DFT results

We ran optB88-vdW on ZnIrLa [#62] and found that its calculated bandgap is 0.00 eV. When B2 AlFe is calculated with DFT-PBEsol, the average DOS within approximately ±0.4 eV of the Fermi level is 1.161 states/eV per atom, the degree of spin polarisation around EF is -57.93 % and the maximum local spin moment is 0.706 Bohr magnetons. Experimentally, it has an ordered moment of 0 μB (for Fe). When the (100) face of Mg2Si [#129] (10.3 Å thick layer) is calculated with DFT-r2SCAN, the workfunction is 3.82 eV. We ran DFT-PBEsol on the (100) face of Hf5C4N [#87] (10.9 Å thick layer) and found that its surface energy σ is 2.54 J m-2. When the (10-10) surface of K2Mg2Si2O7 [P-31m] (8.8 Å film) is calculated with DFT-HSE06, the ionisation energy is 5.03 eV. When the (11-20) face of NiF3 [#148] (12.0 Å thick layer) is calculated with DFT-PBEsol, the maximum local spin moment is 0.874 Bohr magnetons. We ran LAK on tin incorporated on the indium sublattice (Sn_In) in In2PdRh [#123] (1 out of 16) and found that its average DOS within approximately ±0.4 eV of the Fermi level is 0.417 states/eV per atom. When Au8Ca8ZrBa15 [#107] is calculated with DFT-HSE06, the average DOS within approximately ±0.4 eV of the Fermi level is 0.832 states/eV per atom. We ran DFT-PBEsol on VScO3 [#148] and found that its average DOS within approximately ±0.2 eV of the Fermi level is 0.564 states/eV per atom, its degree of spin polarisation around EF is 99.99 % and its maximum local spin moment is 1.538 Bohr magnetons. We ran DFT-PBEsol on Ga3CuGd [#107] and found that its cell length a is 4.099 Å, its lattice parameter c is 10.39 Å, its theoretical density is 8.178 g/cm³, its mean NN distance is 2.499 Å and its smallest interatomic separation is 2.318 Å. Measurements on it find a = 4.119, c = 10.533 Å (293 K, diffraction). When ReW2TaSe8 [#25] is calculated with PBEsol+SOC, the average DOS within approximately ±0.4 eV of the Fermi level is 0.385 states/eV per atom and the maximum local spin moment is 0.047 Bohr magnetons. We ran DFT-PBEsol on W substituting for Sc in ScRhZn4 [F-43m] (1 in 4) and found that its net spin magnetization integrated over the cell is 2.925 Bohr magnetons and its maximum local spin moment is 1.397 Bohr magnetons.